Computed values

Calculations on rhombohedral cadmium cyanamide (space group R-3m, no. 166) with BLYP yield a volume of 14 Å³ per atom. As measured, it has a volume of 13.10 Å³/atom (diffraction).